1. Sn2S2SeTe (space group P3m1, #156), in the unit cell of Ti2S2SeTe: rVV10 (remark: without LO-TO splitting) highest zone-center phonon frequency 340 cm-1
2. NaHClBr (space group Cm), +1.5% biaxial strain in the (100) plane, other dimensions held: r2SCAN+D3(BJ) (remark: without LO-TO splitting) highest zone-center phonon frequency 1363 cm-1
3. Sn7S2SeTe4 (space group R3m, #160): GGA-PBEsol (remark: without LO-TO splitting) highest zone-center phonon frequency 204 cm-1
4. SnSSe (space group P6_3mc, #186): HSE06+D3(BJ) (remark: without LO-TO splitting) highest zone-center phonon frequency 343 cm-1
5. K3Sc3Se2STe3 (space group Cm, #8), uniaxial [100] strain of +1.6%: r²SCAN (remark: without LO-TO splitting) highest zone-center phonon frequency 270 cm-1
6. NbInO2 (space group R-3m, #166): HSE (remark: without LO-TO splitting) highest zone-center phonon frequency 483 cm-1
7. ordered Hf0.75Ti0.25C (space group Pmmm, #47): GGA-PBEsol (remark: without LO-TO splitting) highest zone-center phonon frequency 710 cm-1
8. rhombohedral Se (space group R-3), at 4 GPa: vdW-DF3-opt2 (remark: without LO-TO splitting) highest zone-center phonon frequency 194 cm-1; vs measured: Se (trigonal, P3121) at ambient pressure: highest zone-centre phonon = 29.5 meV (A1 mode, Raman)
9. ScAu2Si2 (space group I4/mmm, #139): r²SCAN (remark: without LO-TO splitting) highest zone-center phonon frequency 531 cm-1
10. Ni2P (space group Fm-3m): GGA-PBEsol (remark: without LO-TO splitting) highest zone-center phonon frequency 372 cm-1
11. cubic SrTiO3 (space group Pm-3m), +2.25% shear strain between [110] and [001]: GGA-PBEsol (remark: without LO-TO splitting) highest zone-center phonon frequency 543 cm-1; vs measured: unstrained SrTiO3 (cubic perovskite, Pm-3m): highest zone-centre phonon = 546 cm⁻¹ (earlier experimental reports)
12. Mn2FeIn (space group F-43m, #216): r²SCAN (remark: not the ground state; doubtful; without LO-TO splitting) highest zone-center phonon frequency 212 cm-1
13. RbF2 (space group I4/mmm), +2% uniaxial strain along [100]: SevenNet-l3i5 (machine-learned potential) (remark: without LO-TO splitting) highest zone-center phonon frequency 431 cm-1
14. GaAl2PAs2 (space group I-4m2, #119), uniaxial [001] strain of -2%: GGA-PBEsol (remark: without LO-TO splitting) highest zone-center phonon frequency 412 cm-1
15. MnFe3 (space group P63/mmc): HSE (remark: without LO-TO splitting) highest zone-center phonon frequency 276 cm-1
16. GaAl3N4 (space group Cm): r²SCAN (remark: without LO-TO splitting) highest zone-center phonon frequency 736 cm-1
17. LaAgMo2O8 (space group I-4), at 10 GPa: GGA-PBEsol (remark: without LO-TO splitting) highest zone-center phonon frequency 882 cm-1
18. ScNi2In (space group Fm-3m): r²SCAN (remark: without LO-TO splitting) highest zone-center phonon frequency 248 cm-1
19. Cd2HgZnTe4 (space group R3m, #160): PET-MAD-S 1.6 (machine-learned potential) (remark: without LO-TO splitting) highest zone-center phonon frequency 182 cm-1
20. Au2HgSnSeTe3 (space group Cm): GGA-PBEsol (remark: without LO-TO splitting) highest zone-center phonon frequency 187 cm-1
21. B20 NiSi (space group P213), +2.4% uniaxial strain along [001], other dimensions held: GGA-PBEsol (remark: without LO-TO splitting) highest zone-center phonon frequency 369 cm-1; vs measured: NiSi (Pnma): highest zone-centre phonon = 398 cm⁻¹ (film, Raman scattering at room temperature)
22. TiNbO4 (space group I-4m2, #119): r²SCAN (remark: without LO-TO splitting) highest zone-center phonon frequency 623 cm-1
23. GeC (space group R3m, #160): r²SCAN (remark: without LO-TO splitting) highest zone-center phonon frequency 790 cm-1
24. TiGeSi2O8 (space group Immm, #71): r2SCAN+D3(BJ) (remark: without LO-TO splitting) highest zone-center phonon frequency 918 cm-1